Simulation summary

With DD-PBE0, we obtain for Pb on the Sn site (PbSn) in SnTe₄Y₂ in P1̄ (sublattice concentration 1/5) a computed largest spacing between adjacent energy levels near the Fermi level of 0.934 eV and a computed occupied-unoccupied gap of 0.934 eV.
Calculations on Cd₃SSe₂ in P3m1 with mBJ yield a computed largest spacing between adjacent energy levels near the Fermi level of 1.930 eV and a computed occupied-unoccupied gap of 1.930 eV.
Calculations on Hg₄SeTe₄Zn in I4̄ with HSE12s yield a computed largest spacing between adjacent energy levels near the Fermi level of 0.410 eV and a computed occupied-unoccupied gap of 0.410 eV.
When undoped GaSe (R3m) is measured, the band gap is 2.0 eV. Calculations on Ru on the Ga site (RuGa) (site 2 of 2) in gamma-gallium selenide in R3m (sublattice concentration 1/14) with HSE06+D3(BJ) (remark: doubtful) yield a computed largest spacing between adjacent energy levels near the Fermi level of 0.774 eV.
Calculations on the neutral Li interstitial (Liᵢ) in AgF₆SnTl in P312 (27 atoms/cell) with HSE06 (remark: doubtful: a hybrid seldom loses a moment, so this one has probably kept a false state from its start) yield a computed largest spacing between adjacent energy levels near the Fermi level of 3.804 eV, a computed occupied-unoccupied gap of 0.000 eV, a net spin magnetisation per cell of 0.000 μ_B and a max. atomic spin moment m_s of 0.000 μ_B.
Calculations on As on the Se site (AsSe) (site 2 of 2) in Mo₄SSe₂Te₅ in Cm (sublattice concentration 1/4) with TASK yield a computed largest spacing between adjacent energy levels near the Fermi level of 0.360 eV and a computed occupied-unoccupied gap of 0.000 eV.
In experiments on undoped BaSi2 (orthorhombic, BaSi2 type, Pnma), the band gap is 1.3 eV (300 K, indirect; one of two listed values). Calculations on Ti on the Ba site (TiBa) (9-fold site) in orthorhombic barium disilicide in Pnma (sublattice concentration 1/8) with M05-2X yield a computed largest spacing between adjacent energy levels near the Fermi level of 3.008 eV, a computed occupied-unoccupied gap of 3.008 eV, a net spin magnetisation per cell of 2 μ_B and a max. atomic spin moment m_s of 1.659 μ_B.
With PBEsol, we obtain for Ti on the Y site (TiY) (site 1 of 3) in In₂N₇Sc₂Y₃ in R3m (sublattice concentration 1/9) a computed largest spacing between adjacent energy levels near the Fermi level of 0.677 eV and a computed occupied-unoccupied gap of 0.000 eV.
With r²SCAN0, we obtain for In on the Pb site (InPb) in HgPb₂Sr₄ in R3̄m (sublattice concentration 1/8) (remark: doubtful) a computed largest spacing between adjacent energy levels near the Fermi level of 0.873 eV, a computed occupied-unoccupied gap of 0.873 eV and a net spin magnetisation per cell of 1 μ_B.
Calculations on Cd₂SeTe₃Zn₂ in C2 with HSE06 yield a computed largest spacing between adjacent energy levels near the Fermi level of 1.718 eV and a computed occupied-unoccupied gap of 1.718 eV.
Calculations on Cl on the S site (ClS) in GaPSSe₃ in P1 (sublattice concentration 1/6) with r²SCAN0 yield a computed largest spacing between adjacent energy levels near the Fermi level of 2.270 eV, a computed occupied-unoccupied gap of 2.270 eV, a net spin magnetisation per cell of 1 μ_B and a max. atomic spin moment m_s of 0.252 μ_B.
Calculations on Fr₂Te₂Zn in C2/c with HSE06 yield a computed largest spacing between adjacent energy levels near the Fermi level of 2.493 eV and a computed occupied-unoccupied gap of 2.493 eV.
Calculations on stannite Cu₂HgSnTe₄ with r²SCANh yield a computed largest spacing between adjacent energy levels near the Fermi level of 0.446 eV and a computed occupied-unoccupied gap of 0.446 eV.
Calculations on Sn substituting for Ta in NiTa2O6 in P42/mnm (1 in 8) with RS-DDH (remark: doubtful) yield a computed largest spacing between adjacent energy levels near the Fermi level of 1.467 eV.
Calculations on Au substituting for Cd (site 1 of 2) in Cd3HgS2Te2 in Amm2 (1 in 12) with HSE06 (remark: doubtful: the run may have ended in a false, metastable or unconverged electronic or spin state) yield a computed largest spacing between adjacent energy levels near the Fermi level of 0.469 eV.
With HSE06, we obtain for Ga on the Si site (GaSi) in wurtz-stannite Cu₂HgSe₄Si (sublattice concentration 1/4) a computed largest spacing between adjacent energy levels near the Fermi level of 1.014 eV and a computed occupied-unoccupied gap of 0.000 eV.